(Al0.75As0.25)2O3 [R-3c], random alloy / HSE06 (remark: The cell didn't keep the structure that is given, since its atoms moved up to 2.2 Å from their sites, so its values are those of a distorted form) / computed band gap: 3.73 eV
Be2SnGeP4 [I-4] / r²SCAN / computed band gap: 1.17 eV
Ge0.625Cd0.375Se [Pnma], random alloy / HSE06 (remark: The cell didn't keep the structure that is given, since its atoms moved up to 3.0 Å from their sites and it was strained by 4%, so its values are those of a distorted form) / computed band gap: 1.60 eV
In0.5Gd1.5O3 [Ia-3], random alloy / HSE06 / computed band gap: 4.35 eV
In0.927La0.073P [F-43m], random alloy / HSE06 / computed band gap: 1.45 eV
La7Mo7O30 [R-3] / r2SCAN+U / computed band gap: 1.07 eV
Ni0.25Fe0.75CO3 [R-3c], random alloy / HSE06 / computed band gap: 3.44 eV
Cu0.375Ag0.625GaS2 [I-42d], random alloy / HSE06 / computed band gap: 2.09 eV
WO(PO4) [Pna21] / r2SCAN+U / computed band gap: 0.97 eV
Pb0.745Ca0.255S [Fm-3m], random alloy / HSE06 / computed band gap: 1.68 eV
BaCuP [P63/mmc] / r²SCAN / computed band gap: 0.00 eV
LaTi0.25Ga0.75O3 [Pnma], random alloy / HSE06 / computed band gap: 2.49 eV
Ge3SiO8 [P3_221] / r²SCAN / computed band gap: 4.61 eV
Cd0.107Mg0.893SiAs2 [I-42d], random alloy / HSE06 / computed band gap: 1.80 eV
MnSe2O5 [C2/c] / r2SCAN+U / computed band gap: 2.76 eV
Ni0.083Mg0.917Ta2O6 [P4_2/mnm], random alloy / HSE06 / computed band gap: 4.43 eV
Ga0.923B0.077N [F-43m], random alloy / HSE06 / computed band gap: 3.24 eV
manganese disulfide [Pnnm] / r²SCAN / computed band gap: 0.00 eV [observed: MnS2 (Pa-3): band gap = 2.0 eV (approximate value quoted from Zhou et al.)]
Lu0.75Y0.25NiO3 [P2_1/c], random alloy / HSE06 / computed band gap: 1.21 eV
CdTeSe (Se fraction 0.114) [F-43m], random alloy / HSE06 / computed band gap: 1.51 eV
Sc2Te2.25Se0.75 [Fddd], random alloy / HSE06 / computed band gap: 0.74 eV
Ca0.875Sr0.125SnO3 [Pnma], random alloy / HSE06 / computed band gap: 4.08 eV
Rb2PuI6 [P-1] / r2SCAN+rVV10 / computed band gap: 0.62 eV
Y0.625Ca0.375TiO3 [Pnma], random alloy / HSE06 / computed band gap: 1.29 eV
LaFe2AsN [Cmcm] / r²SCAN / computed band gap: 0.00 eV
CdSSe (Se fraction 0.636) [P6_3mc], random alloy / HSE06 / computed band gap: 1.77 eV
Sn0.879Zr0.121Se2 [P-3m1], random alloy / HSE06 / computed band gap: 1.08 eV
InP0.756As0.244 [F-43m], random alloy / HSE06 / computed band gap: 1.16 eV
Gd0.25Y0.75TaO4 [C2/c], random alloy / HSE06 / computed band gap: 5.73 eV
Bi8Se7 [P-3m1] / r2SCAN+rVV10 / computed band gap: 0.00 eV
SrZnAs0.733Sb0.267F [P4/nmm], random alloy / HSE06 / computed band gap: 1.23 eV
BeSSe (Se fraction 0.246) [F-43m], random alloy / HSE06 / computed band gap: 3.82 eV